Computed values

Within DD-r2SCANH with spin-orbit coupling, fergusonite LaNbO4 in C2/c is found to have a theoretical band gap of 6.26 eV. When it is measured, the band gap is 4.35 eV (monoclinic fergusonite, powder, UV-vis diffuse reflectance). Within r2SCAN meta-GGA, rhombohedral Fe4CuLiO8 in R3m is found to have a theoretical band gap of 0.00 eV. triclinic WFeCl6 in P1 was studied in r2SCAN+U+rVV10, where its theoretical band gap equals 1.52 eV. monoclinic Au2BaSe2 in C2/m was studied in r2SCAN+rVV10, where its theoretical band gap equals 1.03 eV. Within HSE06 hybrid DFT, tetragonal PdAgKF6 in I-4 is found to have a theoretical band gap of 3.48 eV. Within r2SCANh, rhombohedral double perovskite BiBa2SbO6 is found to have a theoretical band gap of 2.99 eV. Within r2SCAN+rVV10, tetragonal strontium fluoride iodide in P4/nmm is found to have a theoretical band gap of 4.95 eV. monoclinic Co2NaO4 in P2_1/m was studied in r2SCAN+U, where its theoretical band gap equals 1.38 eV. orthorhombic Ga8Pt3Np3 in Immm was studied in r2SCAN meta-GGA, where its theoretical band gap equals 0.00 eV. Within HSE06 hybrid DFT, Cs3BP2 in C2/c is found to have a theoretical band gap of 2.50 eV. Within BEEF-vdW, hexagonal BaKSb in P6_3/mmc is found to have a theoretical band gap of 0.52 eV. Within HSEsol, monoclinic LuCsSiS4 in P2_1 is found to have a theoretical band gap of 3.93 eV. Within HSE06 hybrid DFT, monoclinic Lu2NaHF6 in C2 is found to have a theoretical band gap of 6.79 eV. Ba5Rh5Sn in P-6m2 was studied in r2SCAN meta-GGA, where its theoretical band gap equals 0.00 eV. Within HSE06 hybrid DFT, monoclinic RhPdSe2Br2 in C2/m is found to have a theoretical band gap of 0.90 eV. Within r2SCAN meta-GGA, tetragonal AlFeNi2 in I4/mmm is found to have a theoretical band gap of 0.00 eV. Within r2SCAN+rVV10, tetragonal HgTlLiSe2 in P4_2/mmc is found to have a theoretical band gap of 0.94 eV. Within r2SCAN meta-GGA, HfOsGa2 in Cmcm is found to have a theoretical band gap of 0.00 eV. Within r2SCAN meta-GGA, tetragonal GaMnNi2 in I4/mmm is found to have a theoretical band gap of 0.00 eV. As measured, GaMnNi2 (phase not stated) has a band gap of 0 eV (metallic, no gap). triclinic Rb8As2Te9 in P-1 was studied in r2SCAN+rVV10, where its theoretical band gap equals 0.60 eV. Within DFT (PBE), chalcopyrite cadmium silicon diarsenide in I-42d is found to have a theoretical band gap of 0.40 eV. Experimentally, it has a band gap of 1.6 eV. tetragonal FeRbTe2 in I-4m2 was studied in HSE06 hybrid DFT, where its theoretical band gap equals 0.91 eV. monoclinic CuAgS4 in P2/m was studied in r2SCANh, where its theoretical band gap equals 0.00 eV. Within HSE06 hybrid DFT, K2O in I4/mmm is found to have a theoretical band gap of 1.13 eV. Within DFT (PBE), cubic calcium dihydride in Fm-3m is found to have a theoretical band gap of 0.21 eV. Li2LaGe2 in I4/mmm was studied in r2SCAN meta-GGA, where its theoretical band gap equals 0.00 eV. Within HSE06 hybrid DFT, cubic AlTlCs2H6 in Fm-3m is found to have a theoretical band gap of 1.75 eV. Within HSE06 hybrid DFT, tetragonal silver monoiodide is found to have a theoretical band gap of 2.38 eV. Experiment gives AgI (wurtzite, P63mc) a band gap of 2.8 eV (300 K). cubic RhSr2Li in Fm-3m was studied in r2SCAN meta-GGA, where its theoretical band gap equals 0.00 eV. Within r2SCAN+U, KMnCl3 in Pm-3m is found to have a theoretical band gap of 4.68 eV. Within r2SCAN+rVV10, cubic HfCs4Te4 in P-43m is found to have a theoretical band gap of 2.64 eV. Within HSE06 hybrid DFT, tetragonal HgRb2F4 in I4/mmm is found to have a theoretical band gap of 3.62 eV.